| formula | space group | system | functional | remark | result | measured |
|---|---|---|---|---|---|---|
| MgSc2HfO6 | P-6m2 | - | DFT-HSE06 | - | computed smallest direct gap 2.215 eV | - |
| CdGeI$_{4}$ | C2/m | - | DFT (LDA) | - | computed E$_{g}$ 1.77 eV | - |
| MoW$_{5}$Nb | Fmm2 | - | DFT-r2SCAN | - | maximum distance from W to its first-shell neighbors 3.239 angstrom | - |
| AgCoLa$_{2}$Mg | P4/mmm | - | mBEEF | - | density of states N(E) averaged over approximately E$_{F}$ ± 0.2 eV 0.621 states/eV per atom | - |
| Ni$_{12}$Ta$_{2}$Si$_{7}$ | P$\bar{3}$ | - | MACE-MPA-0 (machine-learned potential) | - | bulk modulus 181 GPa | - |
| Pb5SiC4 | R3m | - | PET-MAD-S 1.6 (machine-learned potential) | doubtful: it includes the strain energy of another functional's geometry | formation enthalpy 0.83 eV per atom | - |
| BeMgCd$_{4}$Se$_{4}$Te$_{2}$ | Pmm2 | at 3 GPa | DFT-HSE06 | - | unit cell dimension a 4.178 angstrom; unit-cell edge length b 4.213 angstrom; c-axis lattice parameter 18.33 angstrom; density 5.425 g/cm3; nearest-neighbor distance averaged over all atoms 2.546 angstrom; average distance from the Be site to its 4 nearest neighbors 2.396 angstrom | - |
| B5P2AsSb2 | P1 | P1 order with 67% unlike pairs | DFT-HSE06 | - | atomic volume 14.2 Å3/atom | - |
| Cd3CaO4 | Cmmm | -0.5% biaxial strain in the (001) plane | optB88-vdW | - | atomic volume 13.5 Å3/atom | - |
| CuCo$_{2}$Hf$_{4}$ | R$\bar{3}$m | - | PET-MAD-S 1.6 (machine-learned potential) | - | atomic volume 17.3 Å3/atom | - |
| BiRhBaO$_{6}$ | P$\bar{3}$1c | - | DFT-r2SCAN | - | formation enthalpy -1.43 eV per atom | - |
| CaCN$_{2}$ | P6$_{3}$/mmc | - | PET-MAD-S 1.6 (machine-learned potential) | - | c$_{44}$ 13.97 GPa; isotropic Poisson ratio (VRH) 0.335 | - |
| O3-ScNaO$_{2}$ | R$\bar{3}$m | +6.75% shear strain between [0001] and [1-100] | DD-RSH-CAM | - | computed E$_{g}$ 7.55 eV | - |
| A15 Nb3Si | Pm-3n | - | DFT-r2SCAN | - | unit cell dimension a 5.095 angstrom; density 7.703 g/cm3; nearest-neighbor distance averaged over all atoms 2.623 angstrom; shortest center-to-vertex distance in the Nb coordination polyhedron 2.548 angstrom; maximum distance from Nb to its first-shell neighbors 3.120 angstrom | a = 5.091 Å (X-ray diffraction); Nb3Si (hexagonal): density 7.8 g/cm³ |
| In$_{2}$Ag$_{2}$MgSr | P$\bar{3}$m1 | +1% biaxial strain in the (0001) plane, other dimensions held | DFT-HSE06 | - | density of states N(E) averaged over approximately E$_{F}$ ± 0.2 eV 0.375 states/eV per atom; average in-plane stress (tensile positive) 1.363 GPa | - |
| Ag$_{2}$CoSc$_{3}$ | P4/mmm | - | DFT-r2SCAN | doubtful: it includes the strain energy of another functional's geometry | formation enthalpy -0.31 eV per atom | - |
| ZnBa$_{2}$F$_{6}$ | I4/mmm | -1% biaxial strain in the (110) plane | PET-OMAD-S+D3(BJ) (machine-learned potential) | - | atomic volume 14.4 Å3/atom | - |
| Ti2NbTe4 | C2/m | - | PET-OMat-S (machine-learned potential) | without LO-TO splitting | highest-frequency Γ mode without LO–TO splitting 254 1/cm | - |
| Ge$_{6}$SnSe$_{8}$ | R$\bar{3}$ | - | r2SCAN+rVV10 | - | computed smallest direct gap 0.633 eV | - |
| Cd$_{2}$STe | R3m | R3m order with 38% unlike pairs | SevenNet-l3i5 (machine-learned potential) | - | atomic volume 31.1 Å3/atom | - |
| GaCd$_{2}$LiTe$_{4}$ | I$\bar{4}$2m | - | DFT-r2SCAN | - | atomic volume 32.7 Å3/atom | - |
| ZrS$_{3}$ | Cmcm | +1.5% uniaxial strain along [001] | EV93 | doubtful | hole effective mass (harmonic mean over directions) 1.327 m_e | unstrained ZrS3 (P21/m): hole mass 0.49 m_e (along a, nano-ARPES) |
| SnMn$_{3}$ | P6$_{3}$/mmc | at 2 GPa | DFT-PBEsol | - | magnetic moment per atom 1.24 μB per atom | - |
| bcc Cr | - | +1% biaxial strain in the (001) plane, other dimensions held | DFT-PBEsol | - | computed E$_{g}$ 0.00 eV | unstrained Cr (Im-3m): band gap 0 eV (a metal, no gap) |